crystal  symmetry  functional  average volume per atom [Å3/atom]  expt.
CoF2  P42/mnm  revPBE  12  volume 11.69 Å³/atom (diffraction)
Na₃Sn₂ClF₆  R-3c  DFT-HSE06  18  -
AlB2-type HoB₂  -  vdW-DF-cx  12  volume 11.85 Å³/atom (diffraction)
Y₂Fe₁₄B  P4₂/mnm  DFT (LDA)  11  volume 13.54 Å³/atom (diffraction)
Nb₅Ga₃  I4/mcm  DFT-PBE  17  volume 16.78 Å³/atom (diffraction)
β-CdP₂  -  B3LYP  25  volume 23.04 Å³/atom (diffraction)
siderite (FeCO3)  R-3c  PBE+U  10  volume 9.76 Å³/atom (diffraction)
YNiSb  F-43m  optB86b-vdW  21  volume 20.96 Å³/atom (diffraction)
marcasite-type OsAs₂  -  optB88-vdW  18  volume 16.66 Å³/atom (298 K, diffraction)
malayaite (CaSnSiO₅)  -  rVV10  13  volume 12.17 Å³/atom (diffraction)
CeRhIn₅  P4/mmm  DFT-PBE  24  -
Heusler Pd₂TiSn  -  AM05  16  -
D022 TaPd3  I4/mmm  vdW-DF2  17  volume 15.01 Å³/atom (diffraction)
D024 ZrPd₃  P6₃/mmc  PBE0  16  volume 15.74 Å³/atom (diffraction)
LaNi₁₂B₆  Cmc2₁  rVV10  11  volume 10.37 Å³/atom (diffraction)
Hf₂InC MAX phase  P6₃/mmc  vdW-DF-cx  17  -
L21 Ni₂NbAl  -  DFT-PBE  13  -
CsCl-type TlI  Pm-3m  DFT-HSE06  39  volume 36.99 Å³/atom (diffraction)
tetragonal CaWO₄  -  r2SCAN+D4  13  volume 13.03 Å³/atom (diffraction)
ReB₄  P6₃/mmc  PBEsol, at 300 K with vibrations, on the crystal relaxed again in that  8  -
hcp Sc  P6₃/mmc  LAK  26  volume 24.97 Å³/atom (diffraction)
FeAl  Pm-3m  PBE+D3  12  volume 12.32 Å³/atom (diffraction)
Hg₃AsS₄Br  P6₃mc  r2SCAN+D4  25  -
KIn(TeO₃)₂  Pnma  DFT-PBE  17  volume 16.01 Å³/atom (298 K, diffraction)
K₂Cd(CN)₄  Fd-3m  BLYP  26  volume 24.06 Å³/atom (diffraction)
GdPd3  Pm-3m  r2SCAN+D4  17  volume 16.98 Å³/atom (diffraction)
orthorhombic ZnSiN₂  Pna2₁  DFT-PBEsol  10  -
B4C  Cm  HSE06+D3  7  -
Li₂MoO₄  R-3  vdW-DF-cx  14  volume 13.49 Å³/atom (150 K, diffraction)
pyrite-type RhSe₂  -  DFT-r2SCAN  18  volume 17.84 Å³/atom (diffraction)
Er₂CdS₄  Fd-3m  optB86b-vdW  25  volume 24.42 Å³/atom (diffraction)
GdIn₃  Pm-3m  DFT-PBEsol  24  -